First-principles data

r2SCAN run on La2MgPt2Zn3 (No. 8), (001) surface plane, top layer Mg, then LaPt finished: vacuum work function = 3.12 eV
r2SCAN with HSE06 band edges run on SnGeO4 (Cmmm, no. 65), thulium-on-tin substitution, in the growth that favours it most (remark: further charges may be stable) finished: formation energy for E_F in the middle of the band gap = 2.31 eV
r2SCAN+U run on AgMo3O6(PO4)2 (No. 11), (10-1) surface plane, top layer Ag (out of AgMo), then 2 O, Mo, O, O, O, O, Mo (out of AgMo) and P, from the bulk band edges finished: electron affinity = 4.69 eV
r2SCAN+rVV10 run on GdOI (No. 129) finished: energy of exfoliation = 16.5 meV/Å^2, E_exfoliation = 43 meV/atom, single-layer ionisation potential = 6.67 eV
r2SCAN run on BN, Zr migration by the interstitial mechanism, zinc-blende, charge +2 (remark: this method missed its lab check) finished: migration barrier in all three dimensions = 3.68 eV
r2SCAN with HSE06 band edges run on SiC (silicon carbide) (No. 156), As_Si defect, 1b site (1/3, 2/3, 0.6), under the growth conditions most favorable for the defect finished: formation energy for E_F in the middle of the band gap = 1.40 eV
r2SCAN run on scandium aluminate perovskite finished: mean atomic volume = 9.3 Å3/atom; vs lab value: volume 9.30 Å³/atom (293 K, diffraction)
HSE06 run on Cu2AlBSe4 (I-4), Cu on Al's site finished: (0/1-) thermodynamic transition level above the valence band edge = 0.45 eV, (0/1-) thermodynamic transition level below the conduction band edge = 2.19 eV, (1-/2-) thermodynamic transition level above the valence band edge = 1.19 eV, (1-/2-) thermodynamic transition level below the conduction band edge = 1.45 eV
r2SCAN run on Zr3O (P6322), (0001) surface, ending in O over 3 Zr finished: vacuum work function = 3.92 eV
r2SCAN+rVV10 run on t-tellurium, (10-10) surface plane, top layer Te, then Te and Te finished: direction-averaged surface stress (tensile positive) = 0.4 N/m
r2SCAN run on WO3 (Pm-3m) finished: shortest W–O distance = 1.90 Å
r2SCAN run on Sr (strontium) (No. 225), (110) surface plane, top layer Sr, then Sr finished: vacuum work function = 2.61 eV; vs lab value: Sr (fcc, Fm-3m): work function 2.59 eV